{"formula": "rhombohedral ordered Hg0.2Zn0.8Se0.2Te0.8", "sg": "R3m, No. 160", "case": "(11-20) face, t_film = 6.4 Å", "xc": "DFT-r2SCAN", "calculated minimum direct band gap [eV]": 1.853}
{"formula": "trigonal ordered GaTe0.5Se0.5", "sg": "P3m1, No. 156", "case": "two-dimensional crystal, number of layers: 3", "xc": "rev-vdW-DF2", "calculated minimum direct band gap [eV]": 0.554, "lab value": "GaTe0.5Se0.5 (alloy, monoclinic, C2/m): band gap = 1.8 eV (nanostructure, photoluminescence)"}
{"formula": "trigonal In6N3PAs2", "sg": "P31m, No. 157", "case": "(10-10) face, t_film = 11.5 Å", "xc": "N12", "remark": "doubtful: the gap is so narrow that the bands may be crossed or inverted", "calculated minimum direct band gap [eV]": 0.297}
{"formula": "orthorhombic CdSnSCl2", "sg": "Cmcm, No. 63", "case": "two-dimensional crystal, number of layers: 2", "xc": "DFT-HSE06", "calculated minimum direct band gap [eV]": 3.525, "hole eff. mass (directional harmonic avg.) [m_e]": 2.820}